Within HSE06, a neutral oxygen monovacancy (next to 1 Ge, 1 Hf and 1 Sn) in monoclinic HfSnGe2O8 (C2/m) (36-atom supercell) is found to have a calculated largest energy gap near the Fermi level of 2.867 eV and a calculated gap between the highest occupied and lowest unoccupied levels of 2.867 eV. Cr substituting for Ga in β-GaS (P63/mmc) (1 in 16) was studied in RS-DDH, where its calculated largest energy gap near the Fermi level equals 0.579 eV, its calculated gap between the highest occupied and lowest unoccupied levels equals 0.000 eV, its total magnetization of the cell equals 3 μ_B and its largest local spin magnetic moment μ_spin equals 3.245 μ_B. Measurements on undoped GaS (P63/mmc) find a band gap of 2.5 eV. Within HSE06, a hafnium dopant on a zinc site in spinel zinc gallate (Fd-3m) (dopant: Hf, 25%) is found to have a calculated largest energy gap near the Fermi level of 3.470 eV and a calculated gap between the highest occupied and lowest unoccupied levels of 0.000 eV. Within DSH, a zinc dopant on a silicon site in tetragonal tribarium silicate (I4/mcm) (site fraction 1/4) is found to have a calculated largest energy gap near the Fermi level of 4.025 eV, a calculated gap between the highest occupied and lowest unoccupied levels of 2.229 eV, a total magnetization of the cell of 2 μ_B and a largest local spin magnetic moment μ_spin of 0.498 μ_B. Within HSE06, a germanium dopant on a tin site in tetragonal copper cobalt tin selenide (I-42m) (site fraction 1/4) is found to have a calculated largest energy gap near the Fermi level of 1.210 eV, a calculated gap between the highest occupied and lowest unoccupied levels of 1.210 eV, a total magnetization of the cell of 0.000 μ_B and a largest local spin magnetic moment μ_spin of 2.580 μ_B. monoclinic Ba2ZnO3 (C2/c) was studied in DSH, where its calculated largest energy gap near the Fermi level equals 5.731 eV and its calculated gap between the highest occupied and lowest unoccupied levels equals 5.731 eV. Within HSE06, a bismuth dopant on an antimony site (site 2 of 2) in monoclinic Ga3PAsSb (Cm) (dopant: Bi, 25%) is found to have a calculated largest energy gap near the Fermi level of 0.284 eV and a calculated gap between the highest occupied and lowest unoccupied levels of 0.284 eV. A titanium dopant on a lutetium site in monoclinic LuO2 (C2/m) (site fraction 1/8) was studied in CAM-B3LYP, where its calculated largest energy gap near the Fermi level equals 1.826 eV, its calculated gap between the highest occupied and lowest unoccupied levels equals 0.000 eV, its total magnetization of the cell equals 1 μ_B and its largest local spin magnetic moment μ_spin equals 0.242 μ_B. Cd substituting for Sr in scheelite-type SrMoO4 (I41/a) (1 in 4) was studied in evGW0@r2SCAN, where its calculated largest energy gap near the Fermi level equals 5.502 eV and its calculated gap between the highest occupied and lowest unoccupied levels equals 5.502 eV. monoclinic Sc3In3Ga2N8 (C2/m) was studied in HSE06, where its calculated largest energy gap near the Fermi level equals 2.465 eV and its calculated gap between the highest occupied and lowest unoccupied levels equals 2.465 eV. An arsenic dopant on a phosphorus site in tetragonal Li5PS (P4/mmm) (site fraction 1/8) was studied in HSE06, where its calculated largest energy gap near the Fermi level equals 2.084 eV and its calculated gap between the highest occupied and lowest unoccupied levels equals 2.084 eV. Within TASK, a nitrogen dopant on an oxygen site (next to 1 Si) in tetragonal SnGeSi2O8 (P-4) (site fraction 1/16) is found to have a calculated largest energy gap near the Fermi level of 2.559 eV and a calculated gap between the highest occupied and lowest unoccupied levels of 2.239 eV. rhombohedral Hg2Zn5S6Te (R3m) was studied in HISS, where its calculated largest energy gap near the Fermi level equals 0.585 eV and its calculated gap between the highest occupied and lowest unoccupied levels equals 0.585 eV. Within HSE06, Sb substituting for Bi (site 1 of 2) in NaScBi2O6 (R3) (1 in 8) is found to have a calculated largest energy gap near the Fermi level of 1.897 eV and a calculated gap between the highest occupied and lowest unoccupied levels of 1.897 eV. A neutral tin antisite on the strontium site (7-fold site) in orthorhombic Sr2SnS3Se (Ama2) (28-atom supercell) was studied in LC-ωPBE, where its calculated largest energy gap near the Fermi level equals 7.684 eV and its calculated gap between the highest occupied and lowest unoccupied levels equals 7.684 eV. Gd substituting for Ca in CaSnO3 (R-3) (25% Gd) was studied in r2SCAN0, where its calculated largest energy gap near the Fermi level equals 4.656 eV and its calculated gap between the highest occupied and lowest unoccupied levels equals 0.000 eV. Experimentally, undoped CaSnO3 (R-3) has a band gap of 4.4 eV (powder, optical absorption). Within DSH, a gold dopant on a silver site (site 1 of 2) in tetragonal BeAg2SiTe4 (I-4) (site fraction 1/16) is found to have a calculated largest energy gap near the Fermi level of 1.857 eV and a calculated gap between the highest occupied and lowest unoccupied levels of 1.857 eV. A neutral interstitial lithium atom in triclinic As2SSe2 (P-1) (50-atom supercell) was studied in HSE06+D3(BJ), where its calculated largest energy gap near the Fermi level equals 0.844 eV and its calculated gap between the highest occupied and lowest unoccupied levels equals 0.000 eV. Experiment gives undoped As2SSe2 (amorphous) an optical gap of 1.62 eV (298 K, glass; edge at 15% transmission, 0.178 cm thick (absorption about 8 cm-1), optical transmission). A tin dopant on an antimony site in monoclinic Cs2PbSbH (P21/m) (site fraction 1/8) was studied in HISS, where its calculated largest energy gap near the Fermi level equals 0.915 eV, its calculated gap between the highest occupied and lowest unoccupied levels equals 0.915 eV, its total magnetization of the cell equals 1 μ_B and its largest local spin magnetic moment μ_spin equals 0.377 μ_B. Within HSE06, a neutral Cl vacancy (site 2 of 2) in Mn2Cl2BrI (Cm) (24-atom cell) (remark: doubtful: the cell, or its vacuum, may be too small for this result) is found to have a calculated largest energy gap near the Fermi level of 1.563 eV and a calculated gap between the highest occupied and lowest unoccupied levels of 1.489 eV. Within LDA, a neutral gallium monovacancy (site 1 of 5) in monoclinic ordered Ga0.875Al0.125P (Pm) (32-atom supercell) (remark: doubtful: the moment doesn't fit the electron count, so bands are partly filled on this k-mesh) is found to have a calculated largest energy gap near the Fermi level of 1.120 eV and a calculated gap between the highest occupied and lowest unoccupied levels of 0.000 eV. Within r2SCAN, a neutral magnesium antisite on the aluminum site in trigonal Mg2Al2Se3Te2 (P-3m1) (63-atom supercell) is found to have a calculated largest energy gap near the Fermi level of 2.356 eV and a calculated gap between the highest occupied and lowest unoccupied levels of 0.000 eV. Within HSEsol, a vanadium dopant on a zinc site in rhombohedral ordered Hg0.75Zn0.25Te (R3m) (site fraction 1/4) (remark: doubtful: the moment doesn't fit the electron count, so bands are partly filled on this k-mesh) is found to have a calculated largest energy gap near the Fermi level of 0.219 eV, a calculated gap between the highest occupied and lowest unoccupied levels of 0.000 eV, a total magnetization of the cell of 2.75 μ_B and a largest local spin magnetic moment μ_spin of 2.589 μ_B. A neutral strontium monovacancy (8-fold site) in triclinic Sr4Hf3TiO12 (P-1) (40-atom supercell) was studied in DD-RSH-CAM, where its calculated largest energy gap near the Fermi level equals 2.657 eV, its calculated gap between the highest occupied and lowest unoccupied levels equals 1.960 eV and its largest local spin magnetic moment μ_spin equals 0.786 μ_B.